{"compound": "Ca2MnBr6", "system": "neutral Br vacancy (next to 3 Ca) in a sheet, 27-atom cell", "method": "LDA", "remark": "doubtful", "ionization potential (IP) [eV]": 3.99}
{"compound": "monoclinic PdSnSe4 (palladium tin selenide)", "space_group": "P2/m", "system": "2D sheet, thickness of 2 layers", "method": "rVV10", "ionization potential (IP) [eV]": 5.50}
{"compound": "K4HgP2", "space_group": "R-3m", "system": "(11-20) surface, 8.4 Å film", "method": "PBE0@PBE", "ionization potential (IP) [eV]": 3.60}
{"compound": "monoclinic CsRbBi2S4 (cesium rubidium bismuth sulfide)", "space_group": "C2", "system": "(100) facet, 19.6-Å-thick slab", "method": "PBEsol", "ionization potential (IP) [eV]": 4.74}
{"compound": "orthorhombic Al2InAsSb2", "space_group": "Imm2", "system": "(010) facet, 19.4-Å-thick slab", "method": "HSE06", "ionization potential (IP) [eV]": 5.28}
{"compound": "monoclinic CsPdBr3 (cesium palladium bromide)", "space_group": "C2/m", "system": "(010) facet, 5.4-Å-thick slab", "method": "PBEsol", "ionization potential (IP) [eV]": 6.17}
{"compound": "monoclinic strontium metavanadate", "space_group": "C2/m", "system": "(110) facet, 13.4-Å-thick slab", "method": "revTPSS", "ionization potential (IP) [eV]": 6.58}
{"compound": "orthorhombic In2AlP3 (indium aluminum phosphide)", "space_group": "Cmc21", "system": "(110) facet, 4.0-Å-thick slab", "method": "HSE12", "ionization potential (IP) [eV]": 6.23}
{"compound": "monoclinic Pb7Se6Te", "space_group": "C2/m", "system": "(100) facet, 13.6-Å-thick slab", "method": "HSE06", "ionization potential (IP) [eV]": 4.76}
{"compound": "monoclinic FeNiSe4 (iron nickel selenide)", "space_group": "P21/c", "system": "(001) facet, 11.5-Å-thick slab", "method": "HSE06", "remark": "doubtful", "ionization potential (IP) [eV]": 4.83}
{"compound": "orthorhombic scandium(III) telluride", "space_group": "Fddd", "system": "(001) facet, 18.2-Å-thick slab", "method": "TASK", "ionization potential (IP) [eV]": 5.03}
{"compound": "monoclinic WTiO4 (tungsten titanium oxide)", "space_group": "P21", "system": "(001) facet, 5.1-Å-thick slab", "method": "r2SCAN+rVV10", "ionization potential (IP) [eV]": 6.33}
{"compound": "orthorhombic MgCdS2 (magnesium cadmium sulfide)", "space_group": "Pmmn", "system": "(010) facet, 7.9-Å-thick slab", "method": "WC", "ionization potential (IP) [eV]": 5.27}
{"compound": "trigonal RhTeBr", "space_group": "P3m1", "system": "2D sheet, thickness of 2 layers", "method": "r2SCAN+D3(BJ)", "remark": "doubtful", "ionization potential (IP) [eV]": 4.72}
{"compound": "tetragonal ScZrTaO6 (scandium zirconium tantalum oxide)", "space_group": "P42nm", "system": "(100) facet, 7.2-Å-thick slab", "method": "r2SCAN", "ionization potential (IP) [eV]": 7.90}
{"compound": "tetragonal NbEuNaKO5", "space_group": "P4/nmm", "system": "(100) facet, 5.6-Å-thick slab", "method": "HSE06", "ionization potential (IP) [eV]": 6.06}
{"compound": "rhombohedral zinc selenide", "space_group": "R3m", "system": "(11-20) facet, 4.0-Å-thick slab", "method": "r2SCAN", "ionization potential (IP) [eV]": 6.14, "measured": "ZnSe (F-43m): ionisation energy = 6.76 eV"}
{"compound": "orthorhombic RbTlAu2I4 (rubidium thallium gold iodide)", "space_group": "I222", "system": "(010) facet, 12.8-Å-thick slab", "method": "r2SCAN", "ionization potential (IP) [eV]": 6.07}
{"compound": "orthorhombic Zr2S3Se", "space_group": "Pmn21", "system": "2D sheet, thickness of 2 layers", "method": "rVV10", "remark": "doubtful", "ionization potential (IP) [eV]": 6.22, "measured": "ZrS1.5Se0.5 (alloy, P-3m1): ionisation energy = 6.74 eV ((001) face, photoemission threshold)"}
{"compound": "monoclinic CdBa2B2O6", "space_group": "C2/m", "system": "(100) facet, 4.2-Å-thick slab", "method": "r2SCAN+D3(BJ)+SOC", "ionization potential (IP) [eV]": 3.87}
{"compound": "KAgC2", "space_group": "P4/mmm", "system": "(110) surface, 14.9 Å film", "method": "r2SCAN", "ionization potential (IP) [eV]": 5.30}
{"compound": "rhombohedral RbCsHCl", "space_group": "R3m", "system": "(11-20) facet, 6.8-Å-thick slab", "method": "PBEsol", "ionization potential (IP) [eV]": 3.53}
{"compound": "tetragonal Y2O2BrI", "space_group": "P4mm", "system": "2D sheet, thickness 1 layer", "method": "rVV10", "remark": "doubtful", "ionization potential (IP) [eV]": 6.28}
{"compound": "rhombohedral SnGe4SSe4", "space_group": "R3m", "system": "(11-20) facet, 5.9-Å-thick slab", "method": "HSE06", "ionization potential (IP) [eV]": 5.32}